Computed values

compound, space group, case, method, remark, result, experiment
BiMnSbTe4, -, "2D form, biaxial in-plane strain ε = +3.6%", r2SCAN+rVV10, -, ionization potential 5.1 eV, -
half-Heusler MgLiP, -, +1% axial strain in the [110] direction, DFT (r2SCAN), -, atomic volume 18 Å3/atom, -
monoclinic Al2GaInN4, #6, -, DFT (r2SCAN), doubtful: it includes the strain energy of another functional's geometry, E_f -0.9 eV/atom, -
cubic perovskite barium zirconate, -, -, DFT-PBE, -, G_VRH 94.36 GPa; E_Hill 233.7 GPa; second-order elastic constant C11 289.6 GPa; second-order elastic constant C12 78.28 GPa; second-order elastic constant C44 87.50 GPa, "shear modulus 103 GPa, Young's modulus 240.5 GPa (polycrystal, 96% dense, 298 K)"
trigonal HfSiC2, #156, -, DFT-PBEsol, -, incompressibility 174 GPa, -
orthorhombic NbV2TaSi4, #47, under 12 GPa, DFT-PBEsol, -, unit cell dimension a 3.321 Å; lattice parameter b 4.268 Å; unit-cell parameter c 7.485 Å; volumetric mass density 7.641 g cm⁻³; mean nearest-neighbour distance 2.501 Å; smallest first-neighbour distance of silicon 2.498 Å, -
rhombohedral Nb2BiTaLi4O12, #146, -3% axial strain in the [0001] direction, SevenNet-l3i5 (machine-learned potential), -, strain energy 5.164 meV per atom; uniaxial normal stress (compression negative) -4.816 GPa, -
orthorhombic ordered Ge0.5Si0.5O2, #69, -, DFT-PBEsol, -, atomic volume 19 Å3/atom, -
orthorhombic GaZrSrSb, #38, +2% axial strain in the [100] direction, SevenNet-0 (machine-learned potential), doubtful: it relaxed to a cell whose proportions differ from the given one's by over 8%, strain energy 1.350 meV per atom; uniaxial normal stress (compression negative) 0.756 GPa, -
SnSi6C7, R3m, +1% biaxial strain in the (0001) plane, DFT-PBEsol, -, atomic volume 11 Å3/atom, -
Ni2CoSn, F-43m, -, WC, not the ground state; without LO-TO splitting, highest optical phonon frequency at Γ 257 1/cm, -
tetragonal Mo8N5, #115, -, DFT (r2SCAN), -, atomic volume 12 Å3/atom, -
rhombohedral Sn2GaHgO6, #146, -, SevenNet-0 (machine-learned potential), -, "second-order elastic constant C44 32.13 GPa; VRH Poisson's ratio 0.339; speed of sound (longitudinal, polycrystalline) 4.667 km/s; polycrystalline transverse sound velocity 2.301 km/s; Debye temperature ΘD from the average sound velocity 330.0 K", -
orthorhombic ordered Sn0.25Si0.75, #42, -, GFN1-xTB (tight binding), without LO-TO splitting, highest optical phonon frequency at Γ 474 1/cm, -
BPS4, I222, +3.6% biaxial strain in the (001) plane, r2SCAN+D3(BJ), -, ⟨σ∥⟩ (tension positive) 3.169 GPa, -
trigonal ordered Sc0.5In0.5N, #164, -, PET-OMat-S (machine-learned potential), without LO-TO splitting, highest optical phonon frequency at Γ 607 1/cm, -
Mn2FeCo, P4mm, +1.5% biaxial strain in the (110) plane, DFT-PBE, -, unit cell dimension a 2.822 Å; unit-cell parameter c 5.866 Å; volumetric mass density 7.990 g cm⁻³; mean nearest-neighbour distance 2.437 Å; smallest first-neighbour distance of manganese 2.446 Å; longest Mn–neighbour distance in the first coordination sphere 2.528 Å, -
tetragonal Fe5Ta3B2, #127, -, DFT-PBE, -, max. atomic spin moment ms 0.340 μB, -
orthorhombic Co2IrSi6, #71, -, DFT-PBEsol, -, density of electronic states g(E) within roughly 0.2 eV on either side of the Fermi level 0.361 states/eV per atom, -
rhombohedral ordered AlP0.5As0.5, #160, -, DFT-PBEsol, -, hole conductivity effective mass (directional harmonic mean) 0.270 m₀, -
orthorhombic AlGa5P3As3, #25, -2% axial strain in the [001] direction, PET-OMat-S (machine-learned potential), -, atomic volume 22 Å3/atom, -
orthorhombic Pb2GeSiO8, #35, -, DFT (r2SCAN), -, atomic volume 11 Å3/atom, -
orthorhombic VHfP2, #44, -, DFT-PBEsol, -, magnetic moment 0.0 μB/atom, -
orthorhombic AlIn2P2Sb, #44, (100)-plane biaxial strain: -0.75%, DFT-PBEsol, -, longest In–neighbour distance in the first coordination sphere 2.748 Å; out-of-plane strain ε⊥ for the (100) orientation 0.531 %, -
cubic ordered In0.75Sc0.25N, #215, -, DFT-PBE, -, volumetric mass density 5.883 g cm⁻³; mean nearest-neighbour distance 2.141 Å; unit cell dimension a 5.010 Å; average In-site bond length (4 nearest neighbors) 2.189 Å, -
cubic Pb2CaLi, #216, same cell size and shape as LiCaIn2, RPBE, -, density of electronic states g(E) within roughly 0.2 eV on either side of the Fermi level 0.411 states/eV per atom; mean Fermi speed 6.249 10⁵ m/s, -
La2Ag4PbGa, R-3m, -, PET-MAD-S 1.6 (machine-learned potential), -, atomic volume 23 Å3/atom, -
tetragonal strontium carbide, #139, -1.5% axial strain in the [110] direction, DFT-PBEsol, without LO-TO splitting, highest optical phonon frequency at Γ 1839 1/cm, unstrained SrC2 (I4/mmm): highest zone-centre phonon 1852 cm⁻¹ (Raman)
Au2ZnSnS4, I-42m, -, LDA+U, -, atomic volume 21 Å3/atom, -
orthorhombic TaYLa2O7, #65, -, DFT-PBE, doubtful, effective mass of electrons 0.95 m₀, -
orthorhombic NbZrTi2Ge2Si6, #21, (010)-plane biaxial strain: -1.6%, DFT (r2SCAN), -, atomic volume 15 Å3/atom, -
Eu2Cu6Si5, I4/mmm, -, PBE+U, -, atomic volume 16 Å3/atom, -